Calculated properties

1. Hf2Te11 (C2/m): r2SCAN+D4 theoretical density 6.52 g/cc, ΔE vs. competing phases 25 meV/atom, N(E_F) 0.25 per eV per atom
2. Al8NbMo3N16H8 (Pmm2): r²SCAN compression modulus 79 GPa
3. LiZn2InTe4 (Pmn21): HSE calculated direct gap E_g^dir 2.21 eV, theoretical density 5.12 g/cc, ΔE vs. competing phases 10 meV/atom
4. Er4Mg7Ge6(0 0 1) surface (C2/m): r²SCAN work function 3.2 eV
5. ThGe(21-30) surface (P6_3/mmc): r²SCAN work function 3.7 eV
6. Li8TlBi2InO12 (P2): r²SCAN theoretical density 6.46 g/cc, ΔE vs. competing phases 20 meV/atom, atomization energy per atom 3.96 eV atom⁻¹
7. Zn17Hf18N36 (P3m1): r²SCAN rigidity modulus 85 GPa, elastic modulus (E) 222 GPa
8. BiVO4 (I41/acd): r²SCAN average surface energy of the equilibrium crystal shape 0.35 J/m2, area fraction of the dominant facet family in the Wulff shape 79 %, ECS flatness 1, crystal elongation from the Wulff construction 2.17, Wulff shape sphericity Ψ 0.79, formation energy at a particle size of 5 nm -2.044 eV atom⁻¹
9. Sc3HfP4 (Cmmm), (201) surface: r²SCAN work function 3.9 eV
10. Ta4Mo3Os (Pmmm): r²SCAN compression modulus 257 GPa
11. Al2GeTe2 (P2_1/m), neutral Te monovacancy, Te-rich: r2SCAN+rVV10 formation energy E_f 3.1 eV
12. Ni2Sb (P-3m1): r²SCAN net magnetic moment μ 0.0 Bohr magnetons per atom
13. CaCu5-type ThNi5(11-21) surface: r²SCAN work function 4.0 eV
14. CdIn4As4Te (I-4): r2SCAN+rVV10 formation enthalpy -0.3 eV atom⁻¹
15. Rb4Sr2ZrNbO7N (Pc), site: Sr1: an estimate of Ce³⁺'s light (PBEsol ΔSCF and a learned potential's force constants, scaled to measurement) estimated Ce³⁺ 5d→4f emission energy 1.95 eV
16. ordered KGa0.5Al0.5Te0.5Se1.5(3 1 1) surface (Cmmm): r²SCAN specific surface energy 0.3 J/m2
17. GaSbS3 (Cmc2_1): HSE calculated direct gap E_g^dir 2.44 eV, calculated band gap with SOC 2.33 eV
18. FeIrO4 (Cmmm): r²SCAN theoretical density 8.24 g/cc, ΔE vs. competing phases 1 meV/atom, atomization energy per atom 5.05 eV atom⁻¹, N(E_F) 0.15 per eV per atom
19. TiPd3Zn2(1 1 1) surface (P2/m): r²SCAN work function 4.6 eV
20. SiN (P6_3/mmc): r²SCAN theoretical density 2.91 g/cc, ΔE vs. competing phases 303 meV/atom, atomization energy per atom 5.55 eV atom⁻¹ [expt.: SiN (phase not stated): density 3.17 g/cm³ (silicocyanogen, (Si2N2)x)]
21. SrTi3O7 (P2_1/m), H interstitial defect: the study of a defect (r2SCAN, against HSE06's band edges, with one trapped carrier's self-interaction removed) formation energy of the defect with the Fermi level at mid-gap, under growth conditions that favour it -0.20 eV
22. Cu2BeSiTe4 (Pc): r2SCAN+rVV10 compression modulus 62 GPa
23. Ni8P(0 1 0) surface (Cmmm), another cut: DFT-LDA specific surface energy 2.4 J/m2
24. BaRe2P2 (I4/mmm), face: (0 0 1): r²SCAN A({001})/A_total from the Wulff construction 31 %